MgPb4S4Se [R3m] by PET-OMAD-S (machine-learned potential) => frequency of the lowest Γ-point optical mode (negative values denote imaginary frequencies) 33.07 cm^-1
GeSc2S2Te2 [Imm2] by r2SCAN+rVV10 => volume per atom 24.8 Å³ per atom
U3Os2NiAl3 [P-62m] by PBEsol => formation energy from the elements -0.23 eV/atom
LuAlH6 [R-3m], under 8 GPa pressure by HSE06 (remark: doubtful) => electron effective mass m* 0.28 m₀
Cu3SbS4 [P-43m], -3% biaxial strain parallel to (110) by SevenNet-l3i5 (machine-learned potential) => volume per atom 20.5 Å³ per atom [experiment: unstrained Cu3SbS4 (I-42m): volume 19.49 Å³/atom (diffraction)]
In2Al3P4Sb [Cm] by PET-MAD-S 1.6 (machine-learned potential) => volume per atom 24.0 Å³ per atom
Sn2S2SeTe [P21/m] by BEEF-vdW => reflectivity at 589 nm 34.62 %, index of refraction at 589 nm 3.281, imaginary part of the refractive index at 589 nm 1.321, index of refraction at 193 nm 1.395, imaginary part of the refractive index at 193 nm 2.310
KZnP [P-6m2] by HSE06 => formation energy from the elements -0.52 eV/atom
CuGa2Te4 [P-42m] by PBEsol => volume per atom 28.3 Å³ per atom
Sr2IrPt3In4 [P-4m2], in the Sr2IrPt3Al4 lattice by r2SCAN => Voigt–Reuss–Hill shear modulus 23.97 GPa, polycrystalline Young's modulus (Hill) 69.09 GPa, elastic modulus C11 212.9 GPa, elastic modulus C12 168.9 GPa, elastic modulus C13 205.4 GPa, elastic modulus C33 260.3 GPa
BaCa3Se4 [Cmmm] by MACE-MPA-0 (machine-learned potential) => Voigt–Reuss–Hill shear modulus 28.13 GPa, polycrystalline Young's modulus (Hill) 69.56 GPa, Poisson's ratio ν_H in the Hill approximation 0.236, aggregate compressional wave velocity V_P 4.487 km/s, transverse sound velocity v_t of the polycrystalline aggregate 2.637 km/s, Debye characteristic temperature from elastic data 281.9 K
2H-AgGaO2 by HSE06@PBE => computed minimum direct band gap 3.503 eV [experiment: AgGaO2 (Pna21): band gap 2.19 eV (powder)]
CaMgRh2Si2 [P-3m1] by PBEsol => formation energy from the elements -0.75 eV/atom
UPtAs2 [P4/nmm] by PBEsol => density of states within about 0.2 eV of the Fermi energy 1.476 states/eV per atom, spin polarization near the Fermi level 73.20 %, largest atomic spin magnetic moment 1.052 μ_B
NaLuAg2Cl6 [R3], under 6 GPa pressure by PBEsol => electron effective mass m* 0.39 m₀
TaMo6 [R-3m] by PBEsol => formation energy from the elements -0.07 eV/atom